1. ordered Cd₀.₂₅Zn₀.₇₅Se₀.₂₅Te₀.₇₅ (#156), at 3 GPa: Stillinger-Weber (force field) mean atomic volume 26.8 Å³ per atom
2. Li3AgCl3Br (I4mm), -2% uniaxial strain along [110]: DFT (PBE) ΔE vs. the undeformed cell 1.027 meV per atom, uniaxial tensile stress (negative in compression) -0.828 GPa
3. TiSi₃O₈ (#143), at 1.5 GPa: DFT (PBEsol) mean atomic volume 16.6 Å³ per atom
4. ordered Cd₀.₅Hg₀.₅I₂, isolated sheet: DFT (PBE) theoretical bandgap energy 1.38 eV
5. germanium-I: DFT (r2SCAN) mean atomic volume 22.9 Å³ per atom [measured: volume = 22.64 Å³/atom (298 K, diffraction)]
6. In₂Al₄N₃Sb₃ (#156), at 2 GPa: r²SCAN+rVV10 mean atomic volume 18.1 Å³ per atom
7. Al₃PAs₂ (#8): WC E_f -0.50 eV atom⁻¹
8. MgCo₆Ge₆ (#191), +1% biaxial strain in the (10-10) plane, other dimensions held: DFT (PBEsol) ⟨dNN⟩ 2.436 angstrom, minimum first-shell distance around Ge 2.403 angstrom, maximum distance from Ge to its first-shell neighbors 2.609 angstrom
9. ordered Zn₀.₂₅Cd₀.₇₅O (#215), +1% biaxial strain in the (001) plane: PET-OMat-S+D3(BJ) (machine-learned potential) mean atomic volume 15.5 Å³ per atom
10. ordered In₀.₅Ga₀.₅P₀.₅As₀.₅ (#115), -0.75% biaxial strain in the (001) plane: LAK mean atomic volume 25.1 Å³ per atom
11. ScBiIn₂O₆ (#164): MACE-MPA-0 (machine-learned potential) K0 139 GPa
12. Zr₄MgGeC₂ (#187): DFT (PBE) mean atomic volume 17.8 Å³ per atom
13. SnS, sheet: optB86b-vdW theoretical bandgap energy 1.36 eV
14. V₃MoO₆ (#146), +1.6% biaxial strain in the (0001) plane: DFT (PBEsol) magnetization M 0.31 μ_B/atom
15. Ba2BiTaO6 (P4/mmm): DFT (LDA) D(E) averaged from about 0.2 eV below to about 0.2 eV above EF 0.085 states/eV per atom
16. CoNiO₂ (#166), -2.4% biaxial strain in the (0001) plane: SevenNet-l3i5 (machine-learned potential) (remark: doubtful: it relaxed to a cell whose proportions differ from the given one's by over 8%) ΔE vs. the undeformed cell 9.447 meV per atom, average in-plane stress (σxx + σyy)/2 (tensile > 0) -6.373 GPa
17. ordered In₀.₃₇₅Al₀.₆₂₅N (#8): DFT (PBEsol) mass density 5.041 g/cm³, ⟨dNN⟩ 1.936 angstrom, a-axis lattice constant 21.32 angstrom, b lattice parameter 3.243 angstrom, c-axis lattice parameter 5.655 angstrom, conventional unit cell angle β 94.96 °
18. YGa₂AlAs₄ (#6): AM05 (remark: doubtful: it includes the strain energy of another functional's geometry) E_f -0.40 eV atom⁻¹
19. TiPdSi₂ (#11), +1.2% biaxial strain in the (100) plane: DFT (PBEsol) mean atomic volume 14.8 Å³ per atom
20. AuFeOS (#67), on the lattice of AuFeOSe: DFT (PBE) magnetization M 0.00 μ_B/atom
21. Ti4S3Se4Te (P3m1): DFT (LDA) (remark: doubtful: it includes the strain energy of another functional's geometry) E_f -1.08 eV atom⁻¹
22. MnFePtCo (#99), -1.2% biaxial strain in the (100) plane: DFT (PBEsol) (remark: doubtful) magnetization M 0.00 μ_B/atom
23. ZrMoNiSi2 (I-4m2): revPBE (remark: doubtful: it includes the strain energy of another functional's geometry) E_f -0.47 eV atom⁻¹
24. Al6Se5S, sheet: DFT (r2SCAN) (remark: doubtful) electron effective mass 0.51 m₀
25. ordered MoS₀.₇₅Se₁.₂₅ (#156), +1.6% biaxial strain in the (0001) plane: MACE-MPA-0+D3(BJ) (machine-learned potential) mean atomic volume 19.8 Å³ per atom
26. Cs₂SnBrClI₄ (#107): DFT (r2SCAN) (remark: doubtful) direction-averaged hole mass mh (harmonic mean) 0.831 m₀
27. Ti₃VSi₄ (#47): PET-MAD-S 1.6 (machine-learned potential) mean atomic volume 14.0 Å³ per atom
28. HfNb₃N₄ (#221): DFT (PBEsol) D(E) averaged from about 0.2 eV below to about 0.2 eV above EF 0.454 states/eV per atom
29. TiTa₂Nb₂Ru₅ (#123): DFT (LDA) D(E) averaged from about 0.2 eV below to about 0.2 eV above EF 0.899 states/eV per atom
30. NaLiTaNbO6 (R3), -1.5% biaxial strain in the (11-20) plane: revPBE ΔE vs. the undeformed cell 3.517 meV per atom, average in-plane stress (σxx + σyy)/2 (tensile > 0) -3.288 GPa
31. B20 MnSi (P213), +0.5% biaxial strain in the (001) plane: PET-OMat-S (machine-learned potential) ΔE vs. the undeformed cell 0.640 meV per atom, average in-plane stress (σxx + σyy)/2 (tensile > 0) 1.748 GPa
32. stishovite (silicon(IV) oxide) (#136): DFT (LDA) electron effective mass 0.46 m₀ [measured: SiO2 (amorphous): electron mass = 0.5 m_e (film, tunnelling effective mass, thermally grown thin oxide, Fowler-Nordheim tunnelling)]